Calculations on Y2CoPdC [P4/mmm] with r²SCAN yield a cell volume per atom of 17.7 A^3/atom.
Calculations on nickel titanate [P1] with r2SCAN+U yield a cell volume per atom of 10.2 A^3/atom. As measured, NiTiO3 (R-3) has a volume of 10.08 Å³/atom (diffraction).
With r²SCAN, we obtain for Na2Ag2ThS4 [C2/m] a cell volume per atom of 23.2 A^3/atom.
Calculations on Rb<sub>3</sub>Y<sub>2</sub>NpTe<sub>6</sub> [C2/m] with r2SCAN+rVV10 yield a cell volume per atom of 37.5 A^3/atom.
Calculations on ScPdCuSi<sub>2</sub> [I-4m2] with r²SCAN yield a cell volume per atom of 15.3 A^3/atom.
With r²SCAN, we obtain for YCr<sub>4</sub>Fe<sub>8</sub> [I4/mmm] a cell volume per atom of 12.9 A^3/atom.
Calculations on Ca<sub>3</sub>Au<sub>2</sub>Sb<sub>2</sub> [C2/m] with r2SCAN+rVV10 yield a cell volume per atom of 26.2 A^3/atom.
Calculations on C6H5NS4 [P21/c] with r2SCAN+rVV10 yield a cell volume per atom of 13.2 A^3/atom. Measurements on C6H5NS4 (P21/c) find a volume of 14.33 Å³/atom (295 K, diffraction).
With r2SCAN+rVV10, we obtain for KBr<sub>2</sub>Cl<sub>6</sub> [C2/c] a cell volume per atom of 28.6 A^3/atom.
With r²SCAN, we obtain for YMgCu [P-62m] a cell volume per atom of 21.3 A^3/atom.
With r2SCAN+rVV10, we obtain for CeSn2I8 [C2/m] a cell volume per atom of 43.3 A^3/atom.
With r2SCAN+rVV10, we obtain for CsKB2Br8 [P-3] a cell volume per atom of 31.2 A^3/atom.
With r²SCAN, we obtain for Mg<sub>4</sub>Pd<sub>3</sub>Pt [R-3m] a cell volume per atom of 15.6 A^3/atom.
With r2SCAN+rVV10, we obtain for C<sub>12</sub>H<sub>10</sub>Cl<sub>2</sub>CuN<sub>2</sub>O<sub>5</sub> [P-1] a cell volume per atom of 10.2 A^3/atom.
With r²SCAN, we obtain for Pd<sub>5</sub>CuZn<sub>4</sub> [P4/mmm] a cell volume per atom of 13.8 A^3/atom.
With r²SCAN, we obtain for Ca3SnN [Pm-3m] a cell volume per atom of 23.3 A^3/atom.
Calculations on Cs<sub>2</sub>RbAu<sub>3</sub> [P4/mmm] with r²SCAN yield a cell volume per atom of 37.4 A^3/atom.
With r²SCAN, we obtain for Sc<sub>2</sub>Pd [Fd-3m] a cell volume per atom of 20.1 A^3/atom.
Calculations on NiSBr [Pmmn] with r2SCAN+rVV10 yield a cell volume per atom of 19.9 A^3/atom.
Calculations on C8H11N3O4 [P21] with r2SCAN+rVV10 yield a cell volume per atom of 8.4 A^3/atom.
Calculations on Ca<sub>5</sub>Pb<sub>3</sub> [P6<sub>3</sub>/mcm] with r²SCAN yield a cell volume per atom of 33.1 A^3/atom.
Calculations on LaCo<sub>2</sub>Sb<sub>2</sub> [I4/mmm] with r²SCAN yield a cell volume per atom of 20.6 A^3/atom.
With r2SCAN+U, we obtain for Pb<sub>5</sub>Ti<sub>5</sub>O<sub>14</sub> [P1] a cell volume per atom of 14.0 A^3/atom.
Calculations on VCr<sub>2</sub>Ga [P4<sub>2</sub>/mmc] with r²SCAN yield a cell volume per atom of 13.5 A^3/atom.
With r²SCAN, we obtain for La<sub>5</sub>Sn<sub>3</sub>Se [P6<sub>3</sub>/mcm] a cell volume per atom of 32.2 A^3/atom.
Calculations on Cu<sub>4</sub>PtO<sub>5</sub> [P2/m] with r2SCAN+U yield a cell volume per atom of 11.2 A^3/atom.
Calculations on Ca<sub>3</sub>Zn<sub>8</sub>Sn<sub>3</sub> [Immm] with r²SCAN yield a cell volume per atom of 20.6 A^3/atom.
With r²SCAN, we obtain for CeHTe [P63/mmc] a cell volume per atom of 22.2 A^3/atom.
With r²SCAN, we obtain for YSc<sub>3</sub>Ir<sub>4</sub> [P4/mmm] a cell volume per atom of 17.4 A^3/atom.
Calculations on Ca<sub>5</sub>Rh<sub>2</sub>Ag [I4/mcm] with r²SCAN yield a cell volume per atom of 26.4 A^3/atom.
Calculations on Ba<sub>3</sub>MgNp<sub>2</sub>O<sub>9</sub> [P-3m1] with r²SCAN yield a cell volume per atom of 15.5 A^3/atom.
With r2SCAN+rVV10, we obtain for Fr<sub>2</sub>AuI<sub>7</sub> [I4/mmm] a cell volume per atom of 46.1 A^3/atom.